DFT results

Compound  Symmetry  Case  Theory  Remark  Result  experiment
zinc-blende GaSb  -  -  DD-RSH-CAM  -  calculated largest gap near E_F 0.774 eV; calculated HOMO-LUMO energy gap ΔE_HL 0.774 eV  band gap = 0.72 eV (zinc blende, 300 K, optical absorption)
C2NH8Br  P2_1/m, monoclinic  Te_Br defect, 1 out of 4  DD-RSH-CAM  doubtful  calculated largest gap near E_F 3.267 eV  -
AgCuF6  R-3  Cd substituting for Cu, 1 in 4  r2SCAN+rVV10  -  calculated largest gap near E_F 0.252 eV; calculated HOMO-LUMO energy gap ΔE_HL 0.000 eV  -
Rb2AgCrCl6  Fm-3m, cubic  neutral V_Ag defect, 40-atom host supercell  HSE  -  calculated largest gap near E_F 1.345 eV; calculated HOMO-LUMO energy gap ΔE_HL 0.513 eV; net spin magnetisation per cell 11 μB; highest spin magnetic moment among all atomic sites 2.978 μB  -
ZnS  P3m1, trigonal  -  HSE12  -  calculated largest gap near E_F 3.707 eV; calculated HOMO-LUMO energy gap ΔE_HL 3.707 eV  ZnS (phase not stated): band gap = 3.6 eV (bulk)
Zr6CoCl15  Im-3m  -  HSE  -  calculated largest gap near E_F 1.814 eV; calculated HOMO-LUMO energy gap ΔE_HL 1.814 eV  -
NaLiBe2As2  P-3m1, trigonal  neutral V_Na defect, 54-atom host supercell  HSE  -  calculated largest gap near E_F 2.057 eV; calculated HOMO-LUMO energy gap ΔE_HL 0.000 eV  -
Rb3LaCl6  R-3, rhombohedral  Se_Cl defect, 1 out of 18  HSE  -  calculated largest gap near E_F 2.723 eV; calculated HOMO-LUMO energy gap ΔE_HL 1.802 eV; net spin magnetisation per cell 1 μB  -
Mg5VO6  C2/m, monoclinic  neutral v_Mg defect (site 3 of 3), 36-atom host supercell  GGA-PBEsol  -  calculated largest gap near E_F 2.735 eV; calculated HOMO-LUMO energy gap ΔE_HL 0.000 eV  -
CaAu2GeS2Se2  C2, monoclinic  Si_Ge defect, 1 out of 4  LDA  -  calculated largest gap near E_F 1.046 eV; calculated HOMO-LUMO energy gap ΔE_HL 1.046 eV  -
Cs8Al8AsTe15  P1, triclinic  -  HSE  -  calculated largest gap near E_F 1.573 eV; calculated HOMO-LUMO energy gap ΔE_HL 1.431 eV; highest spin magnetic moment among all atomic sites 0.416 μB  -
Ca3Sb2S4Te2  C2/m  neutral H interstitial, 33-atom cell  HSE06+D3(BJ)  -  calculated largest gap near E_F 0.908 eV; calculated HOMO-LUMO energy gap ΔE_HL 0.000 eV  -